Calculated properties

BaSrSb2O7 (Amm2, orthorhombic) by DFT (r2SCAN) -> volume 15 Å³ per atom
Ti2PdZn (I4/mmm) by DFT (r2SCAN) -> volume 15 Å³ per atom
ZrPtPd4 (F-43m) by DFT-LDA -> volume 15 Å³ per atom
SnZn2HgS4 (P-42m) by HISS+SOC -> volume 24 Å³ per atom
Hg2Zn3S5 (Imm2, orthorhombic) by hybrid DFT (HSE06) -> volume 22 Å³ per atom
Tl2ZnF4 (I4/mmm, tetragonal) by DFT-LDA -> volume 16 Å³ per atom
YRh2B2C (I4/mmm) by DFT (r2SCAN) -> volume 12 Å³ per atom
LaCu3Ge2 (P6_3/mmc, hexagonal) by DFT (r2SCAN) -> volume 17 Å³ per atom
FeSbO4 (Cmmm) by PET-OMat-S (machine-learned potential) -> volume 12 Å³ per atom
Be4Si3CN8 (C2, monoclinic) by DFT (r2SCAN) -> volume 8 Å³ per atom
NbRh (Pmma, orthorhombic) by DFT (r2SCAN) -> volume 16 Å³ per atom [experiment: NbRh (P4/mmm): volume 15.38 Å³/atom (diffraction)]
Mg6In2Ga (Immm) by DFT (PBEsol) -> volume 21 Å³ per atom
Ir8AgPtCu2 (Imm2, orthorhombic) by vdW-DF-cx -> volume 14 Å³ per atom
NbTe4 (P4/mcc, tetragonal) by optB86b-vdW -> volume 29 Å³ per atom [experiment: volume 28.88 Å³/atom (diffraction)]
Ca3Ga2Ge2 (Immm) by DFT (PBEsol) -> volume 23 Å³ per atom
SrSnO3 (Imma, orthorhombic) by SevenNet-l3i5 (machine-learned potential) -> volume 14 Å³ per atom [experiment: SrSnO3 (Pnma): volume 13.07 Å³/atom (diffraction)]
MoNCl3 (P-1) by r2SCAN+rVV10 -> volume 24 Å³ per atom [experiment: volume 24.49 Å³/atom (diffraction)]
Co4AsP3S4 (Cm, monoclinic) by DFT (PBEsol) -> volume 13 Å³ per atom
Ca2PbBr6 (P-31m, trigonal) by r2SCAN+rVV10 -> volume 33 Å³ per atom
YbCuBi (P6_3mc, hexagonal) by DFT (r2SCAN) -> volume 23 Å³ per atom
K4AuCuAs2 (C2/m, monoclinic) by vdW-DF-C09 -> volume 27 Å³ per atom
MgCd2S2Te (Cm, monoclinic) by MACE-MPA-0 (machine-learned potential) -> volume 29 Å³ per atom
Sr2BaCa3N2Sb2 (Fmmm) by r2SCAN+D3(BJ)-ATM -> volume 26 Å³ per atom
NaO (P4_2/mnm, tetragonal) by hybrid DFT (HSE06) -> volume 15 Å³ per atom [experiment: NaO (P-62m): volume 12.48 Å³/atom (diffraction)]